DFT results

Calculations on a (1 1 0) slab of Th3C4Sb (I-42m, tetragonal) with r²SCAN+rVV10 yield an E_vac − EF of 3.0 eV.

Calculations on CuInMo2O8 (C2/m, monoclinic) with r2SCAN yield a mean atomic volume of 17 Å3/atom. Experimentally, CuInMo2O8 (C2/c) has a volume of 11.46 Å³/atom (diffraction).

With r2SCAN, we obtain for ErY2CuO6 (P1, triclinic) a K0 of 155 GPa.

Calculations on a (01-11) slab of MgPt2Al2 (P-3m1, trigonal) with r2SCAN yield a surface energy σ of 1.2 J/m^2.

With r²SCAN+U, scaled to measurement, we obtain for tricalcium tellurate (Ca3TeO6) (P2_1/c, monoclinic) a Mn²⁺ emission energy (r2SCAN+U) of 2.12 eV.

With r2SCAN, we obtain for TaPt7 (P-6m2) a density ρ of 20.71 g/cm3, a formation energy ΔEcp relative to the most competing phases of 131 meV per atom, an atomization energy per atom of 6.31 eV atom⁻¹ and a Fermi-level density of states of 0.98 per eV per atom.

With r2SCAN, we obtain for FeB-type NdPt a K0 of 101 GPa.

Calculations on Sc3Ti2Pt3 (P63/mcm) with r2SCAN yield a calculated band-gap energy of 0.0 eV.